How well do first-principles methods describe C9H6N12S4Zn4 (R3m)?

Volume: experiment: 13.61 Å³/atom (298 K, diffraction) | calculated: r²SCAN+rVV10 13.01 Å³/atom